DFT results

DFT (r2SCAN) predicts that W2C [P-31m] has a bulk modulus of 352 GPa. Measurements on TaN (P-62m) find a bulk modulus of 288 GPa (powder, synchrotron X-ray diffraction in a diamond anvil cell). DFT (r2SCAN) gives TaN [P-6m2, no. 187] a bulk modulus of 357 GPa.